monoclinic GaAlO3 (Cm), +2% uniaxial strain along [010]; PBE; mean atomic volume: 10.4 Å^3/atom
cubic Ti2HgCd (Fm-3m); MACE-MPA-0 (machine-learned potential); mean atomic volume: 19.0 Å^3/atom
cubic RbGeI3; PBEsol; mean atomic volume: 39.2 Å^3/atom [measured: volume 43.07 Å³/atom (diffraction)]
trigonal MnFeTe2 (P-3m1), -1% biaxial strain in the (0001) plane; MACE-MPA-0 (machine-learned potential); mean atomic volume: 20.5 Å^3/atom